{"formula": "monoclinic Cu2SiS3", "case": "+5.4% shear strain between [010] and [100]", "xc": "HSE06", "calculated band gap E_g [eV]": 2.49, "experimental value": "unstrained Cu2SiS3 (Cc): band gap 2.56 eV (powder)"}
{"formula": "Rb2KTcO4 (rubidium potassium technetium oxide)", "sg": "I-4", "case": "at 2.5 GPa", "xc": "r2SCAN", "calculated band gap E_g [eV]": 1.14}
{"formula": "AuCrS2 (gold chromium sulfide)", "sg": "R-3m", "case": "-2% biaxial strain in the (10-10) plane", "xc": "PBEsol", "calculated band gap E_g [eV]": 0.24}
{"formula": "CaIn2SnO6 (calcium indium tin oxide)", "sg": "R3", "case": "at 3 GPa", "xc": "HISS", "calculated band gap E_g [eV]": 4.63}